Simulation summary

Experiment gives Ti3SiC2 (P63/mmc) a shear modulus of 142 GPa (polycrystal), a Young's modulus of 343 GPa (300 K, resonant ultrasound spectroscopy) and a Poisson's ratio of 0.192 (polycrystal, 298 K, resonant ultrasound spectroscopy). Ti3SiC2 (space group P63/mmc) was studied in MS2, where its isotropic shear modulus equals 152 GPa, its Young's modulus (isotropic average) equals 363 GPa, its isotropic Poisson's ratio equals 0.193, its elastic stiffness coefficient c11 equals 391 GPa, its elastic stiffness coefficient c12 equals 91.1 GPa and its elastic stiffness coefficient c13 equals 107 GPa.